{"formula": "PbCuF6", "sg": "P-1", "xc": "r2SCAN", "calculated bandgap energy [eV]": 0.64}
{"formula": "V2CrP3", "sg": "P6322", "case": "double counting: fixed, kelvin: 600", "xc": "PBEsol+DMFT at 600 K with a fixed double counting, paramagnetic", "paramagnetic DMFT band gap [eV]": 0.0, "DFT+DMFT mass enhancement factor": 1.2, "DMFT Sommerfeld coefficient Cel/T per formula unit [mJ/(mol K²)]": 9.7, "DMFT long-time local moment along one axis in the paramagnetic state, maximum over sites [μB]": 0.2, "largest unscreened (instantaneous) local moment along one axis within DMFT [μB]": 1.89}
{"formula": "Ag₂ReI₂Cl₄", "sg": "I4/mmm", "xc": "r2SCAN+rVV10", "ρ_calc [g cm⁻³]": 5.44, "decomposition energy (negative if stable) [meV atom⁻¹]": 170, "cohesive energy [eV atom⁻¹]": 2.96, "density of states at the Fermi level [per eV per atom]": 0.35}
{"formula": "V₂Cl₅F", "sg": "Fdd2", "xc": "r2SCAN", "decomposition energy (negative if stable) [meV atom⁻¹]": 15}
{"formula": "KTi₂VO₆", "sg": "C2/m", "xc": "r2SCAN+rVV10", "shear modulus of elasticity [GPa]": 29, "elastic modulus (E) [GPa]": 78}
{"formula": "NbPdP8", "sg": "P-1", "xc": "r2SCAN", "mean atomic volume [A^3/atom]": 17.4}
{"formula": "(C4H4N2)(C2Br4)", "sg": "P-1", "xc": "r2SCAN+rVV10", "ρ_calc [g cm⁻³]": 2.76, "decomposition energy (negative if stable) [meV atom⁻¹]": 387, "cohesive energy [eV atom⁻¹]": 4.29}
{"formula": "TiVMn₂Ga", "sg": "I4mm", "xc": "r2SCAN", "ρ_calc [g cm⁻³]": 6.36, "cohesive energy [eV atom⁻¹]": 4.02, "density of states at the Fermi level [per eV per atom]": 0.495}
{"formula": "Cu₇O₆", "sg": "R3̄m", "xc": "r2SCAN", "highest magnetic moment on any atom [μB]": 0.92, "magnetic polarization J [T]": 0.00, "FM stabilisation energy against the most favourable competing order [meV per magnetic atom]": -7}
{"formula": "VMoRe2", "sg": "Fm-3m", "xc": "r2SCAN", "enthalpy of formation [eV atom⁻¹]": -0.18}
{"formula": "hexagonal Rb3Sb", "sg": "P63/mmc", "xc": "PBE", "net magnetization [μ_B/atom]": 0.00}
{"formula": "AgTa2F12", "sg": "P-1", "xc": "PBE", "net magnetization [μ_B/atom]": 0.07}
{"formula": "Li₂ZnGeSe₄", "sg": "I4̄", "case": "start: r²SCAN", "xc": "G₀W₀@r2SCAN", "lowest direct QP gap from one-shot GW starting from r2SCAN [eV]": 3.51, "direct QP gap minus fundamental QP gap (G_0W_0 from r2SCAN) [eV]": 0.05, "measured": "Li2ZnGeSe4 (monoclinic, Pc): band gap = 2.5 eV (approximate value)"}
{"formula": "B7C10N3", "sg": "P-4m2", "xc": "r2SCAN", "net magnetization [μ_B/atom]": 0.00}
{"formula": "Tl₂PbCdTe₄", "sg": "I4̄2m", "xc": "r2SCAN+rVV10", "mean atomic volume [A^3/atom]": 32.7}
{"formula": "MnNi₂Cu", "sg": "P4/mmm", "xc": "r2SCAN", "mean atomic volume [A^3/atom]": 11.4}
{"formula": "LiScS2", "sg": "I-42d", "xc": "HSE06", "calculated lowest direct bandgap [eV]": 4.08, "ρ_calc [g cm⁻³]": 2.10, "decomposition energy (negative if stable) [meV atom⁻¹]": 201}
{"formula": "LuNi3S4", "sg": "Pm-3n", "case": "no spin", "xc": "r2SCAN", "B0 [GPa]": 117}
{"formula": "Y₂BiAs", "sg": "R3̄m", "xc": "the RPA on formation and cohesion (on PBEsol's orbitals)", "remark": "from grey As", "RPA energy of formation ΔEf [eV atom⁻¹]": -1.39}
{"formula": "Sr₃Cr₂H₂O₅", "sg": "I4/mmm", "xc": "PBE", "ρ_calc [g cm⁻³]": 4.68, "decomposition energy (negative if stable) [meV atom⁻¹]": 64, "cohesive energy [eV atom⁻¹]": 4.68}
{"formula": "magnesium thioaluminate (MgAl₂S₄)", "sg": "Pc", "xc": "r2SCAN+rVV10", "ρ_calc [g cm⁻³]": 2.24, "decomposition energy (negative if stable) [meV atom⁻¹]": 23, "cohesive energy [eV atom⁻¹]": 4.48}
{"formula": "ordered Sc₃Ga₀.₅Al₀.₅", "sg": "P6̄m2", "xc": "PBE", "highest magnetic moment on any atom [μB]": 0.26, "magnetic polarization J [T]": 0.15, "magnitude of the spin polarisation of the Fermi-level density of states [%]": 28, "FM stabilisation energy against the most favourable competing order [meV per magnetic atom]": 1}
{"formula": "NiSeS", "sg": "P213", "xc": "a Pourbaix diagram (r2SCAN, with tabulated energies of ions and oxides)", "fraction of non-O, non-H atoms dissolved or released as gas at pH 0 and 0 V [%]": 100, "PBR based on oxygen-containing solid products (pH 0, 0 V)": 0.0, "energy above the Pourbaix hull at pH = 0 and E = 0 V [eV atom⁻¹]": 0.31}
{"formula": "Rb₂(OH)₂·H₂O", "sg": "Imm2", "xc": "r2SCAN+rVV10", "mean atomic volume [A^3/atom]": 13.6}